Simulation summary

TiFeO3 [R3c, #161], +2.25% biaxial strain in the (0001) plane
functional: GGA-PBEsol
average volume per atom: 10.3 Å³/atom
measured: unstrained TiFeO3 (R-3): volume 10.53 Å³/atom (diffraction)

In4AlN5 [R-3m]
functional: GGA-PBEsol
average volume per atom: 11.7 Å³/atom

Ti4CN2 [I4/mmm, #139]
functional: SevenNet-0 (machine-learned potential)
average volume per atom: 11.0 Å³/atom

lithium hydroxide (LiOH) [P4/nmm, #129], -2.4% uniaxial strain along [110]
functional: PBE+D3(BJ)
average volume per atom: 8.2 Å³/atom
measured: unstrained LiOH (P4/nmm): volume 9.08 Å³/atom (diffraction)

sulfur (S) [C2/m, #12]
functional: MS2
average volume per atom: 19.2 Å³/atom
measured: S (Fddd): volume 25.76 Å³/atom (298 K, diffraction)

ordered Cd0.5Zn0.5S0.5Se0.5 [P3m1, #156], -2.4% biaxial strain in the (0001) plane
functional: PBE+D3(BJ)
average volume per atom: 23.0 Å³/atom

CaCu2O2 [I41/amd]
functional: GGA-PBE
average volume per atom: 13.6 Å³/atom

ordered Ge0.75Sn0.25 [R3m, #160]
functional: GGA-PBE
average volume per atom: 27.0 Å³/atom

HfZrCN [P3m1, #156], -2.4% uniaxial strain along [1-100]
functional: PET-OMat-S (machine-learned potential)
average volume per atom: 12.2 Å³/atom

B1 yttrium bismuthide
functional: MACE-MPA-0 (machine-learned potential)
average volume per atom: 32.0 Å³/atom

rutile HfO2 [P42/mnm]
functional: SevenNet-l3i5 (machine-learned potential)
average volume per atom: 12.7 Å³/atom
measured: HfO2 (P21/c): volume 11.53 Å³/atom (diffraction)

CuRuMoNi [F-43m, #216]
functional: GGA-PBEsol
average volume per atom: 12.8 Å³/atom

ordered In0.5Ga0.5Se [P63mc, #186]
functional: DFT-LDA
average volume per atom: 25.7 Å³/atom

IrWO5 [Amm2, #38], +0.8% biaxial strain in the (001) plane
functional: MACE-MPA-0 (machine-learned potential)
average volume per atom: 13.8 Å³/atom

NaNbN2 [R-3m]
functional: GGA-PBEsol
average volume per atom: 11.8 Å³/atom

GaAlO3 [Cm, #8], -1.5% uniaxial strain along [001]
functional: MACE-MPA-0 (machine-learned potential)
average volume per atom: 10.2 Å³/atom

HfSi3O8 [Cmmm, #65]
functional: MACE-MPA-0 (machine-learned potential)
average volume per atom: 9.1 Å³/atom

ordered NiGe0.25Si0.75 [Cmc21, #36]
functional: GGA-PBE
average volume per atom: 12.6 Å³/atom

Cu2ZnSnSe4 [I-42m]
functional: GGA-PBE
average volume per atom: 23.9 Å³/atom
measured: volume 22.93 Å³/atom (diffraction)

beta-quartz germanium dioxide
functional: GGA-PBE
average volume per atom: 16.9 Å³/atom
measured: GeO2 (P42/mnm): volume 9.22 Å³/atom (diffraction)

Tl2ClI [Amm2], -2.4% biaxial strain in the (001) plane
functional: rev-vdW-DF2
average volume per atom: 34.2 Å³/atom

MnPtNi6 [Pmm2, #25]
functional: GGA-PBEsol
average volume per atom: 11.3 Å³/atom

hexagonal pentatantalum trisilicide [P63/mcm, #193], -1% biaxial strain in the (0001) plane
functional: PET-OMAD-S (machine-learned potential)
average volume per atom: 15.5 Å³/atom
measured: unstrained Ta5Si3 (I4/mcm): volume 15.44 Å³/atom (diffraction)

Sr2Cl2BrI [R3m]
functional: PET-MAD-S 1.6+D3(BJ) (machine-learned potential)
average volume per atom: 33.7 Å³/atom